formula & space group & case & lab value & method & result \\
\hline
BeInAl2SiN5 & Cc & (132) surface & - & r²SCAN & specific surface energy 2.2 J m⁻² \\
trigonal Ni2Pd3 & P-3m1, #164 & double counting: fixed, bands: r2scan, kelvin: 300 & - & r²SCAN+DMFT at 300 K with a fixed double counting & magnetic-ion contribution to the states at the poorer edge of the DMFT gap (0 if there is no gap or a wide band sets it) 0.00 % \\
trigonal NiAl2ZrN4 & P3m1, #156 & - & - & r²SCAN & E_f -1.3 eV per atom \\
rhombohedral silicon monoselenide & R-3m, #166 & - & - & r²SCAN+rVV10 & atomic volume 21 Å3/atom \\
rhombohedral NiIn3O6 & R-3, #148 & - & - & r²SCAN+U & atomic volume 12 Å3/atom \\
OsSbTe & Pbca & - & - & r²SCAN+rVV10 & E_f -0.1 eV per atom \\
triclinic Cs4Ag2VPS8 & P-1, #2 & - & - & HSE06 & computed E_gap 2.6 eV \\
tetragonal Mn4Ni3Cu9 & P4/mmm, #123 & - & - & r²SCAN & ρ 8.44 g/cm^3; formation energy with respect to competing phases 49 meV/atom; cohesive energy (E_coh) 3.94 eV per atom; DOS(EF) 0.44 per eV per atom \\
triclinic Sr3AuPO2 & P-1, #2 & nonmagnetic calculation & - & r²SCAN & computed smallest direct gap 0.44 eV \\
Co2Be & I4/mcm & (110) surface & - & PBEsol & specific surface energy 3.1 J m⁻² \\
Ti6Fe7Zn5 & P-3m1 & - & - & r²SCAN & E_f -0.2 eV per atom \\
monoclinic Sr3LaScN4 & P2_1/c, #14 & - & - & r²SCAN & ρ 4.82 g/cm^3; formation energy with respect to competing phases 24 meV/atom; cohesive energy (E_coh) 4.79 eV per atom \\
tetragonal MnAs2O4 & P4_2/mbc, #135 & - & - & r²SCAN & computed E_gap 1.7 eV \\
triclinic CaB2TeO6 & P-1, #2 & - & - & r²SCAN & E_f -2.3 eV per atom \\
hexagonal Ti2MoMn2AlC4 & P-6m2, #187 & - & - & r²SCAN & incompressibility 222 GPa \\
monoclinic Sr2TeO5 & P2_1/c, #14 & - & - & r²SCAN & E_f -2.3 eV per atom \\
rhombohedral GaAlAsP & R3m, #160 & - & - & AFQMC on cohesion (with the RPA's size correction) & auxiliary-field QMC cohesive energy E_coh 3.82 eV per atom; correlation share of E_coh 43 % \\
orthorhombic NiGa2Nb8Te8 & I222, #23 & double counting: fixed, bands: pbesol, kelvin: 600 & - & PBEsol+DMFT at 600 K with a fixed double counting, paramagnetic & computed paramagnetic-phase band gap from dynamical mean-field theory 0.0 eV; DFT+DMFT mass enhancement factor 1.19; DMFT Sommerfeld coefficient per mole of formula units 32.1 mJ/(mol K²); largest screened local moment along one axis from paramagnetic DMFT 0.17 μ_B; largest single-axis instantaneous local moment from dynamical mean-field theory 1.74 μ_B \\
monoclinic Cu2Ni2O5 & C2/m, #12 & - & - & r²SCAN+U & ρ 6.28 g/cm^3; formation energy with respect to competing phases 89 meV/atom \\
Mg2O(CN2) & P-3m1 & - & - & r²SCAN+rVV10 & computed E_gap 3.5 eV \\
Nb5Co4Ge & C2/m & - & - & r²SCAN & atomic volume 15 Å3/atom \\
tetragonal InNbTe3 & P4/nmm, #129 & - & - & r²SCAN+rVV10 & ρ 6.75 g/cm^3; formation energy with respect to competing phases 243 meV/atom; cohesive energy (E_coh) 3.65 eV per atom; DOS(EF) 0.46 per eV per atom \\
BaCa2MnPHF4 & P4/nmm & (103) surface & - & r²SCAN & specific surface energy 0.6 J m⁻² \\
monoclinic Ni2NbO5 & Cc, #9 & - & - & r²SCAN+U & computed smallest direct gap 0.33 eV \\
Cu2Hg2SiSe5 & C2 & - & - & r²SCAN+rVV10 & net magnetization 0.0 μ_B/atom \\
triclinic vanadyl arsenate & P1, #1 & - & VAsO5 (P21/c): volume 11.92 Å³/atom (298 K, diffraction) & r²SCAN & atomic volume 15 Å3/atom \\
monoclinic Pd2SnRuTe6 & P2_1/m, #11 & - & - & r²SCAN+rVV10 & E_f -0.3 eV per atom \\
MnRuO3(SO4) & C2221 & - & - & r²SCAN+U+rVV10 & net magnetization 0.0 μ_B/atom \\
low-temperature tetragonal Pr2NiO4 & - & - & - & r²SCAN+U & incompressibility 142 GPa \\
orthorhombic Ho2Rh3Ge5 & Ibam, #72 & (010) surface & - & r²SCAN & vacuum work function 4.2 eV \\
Ga2Sb2S & R-3m & (10-17) surface & - & r²SCAN+rVV10 & vacuum work function 5.4 eV \\
YMo2N3 & P4/mmm & - & - & r²SCAN & computed E_gap 0.0 eV \\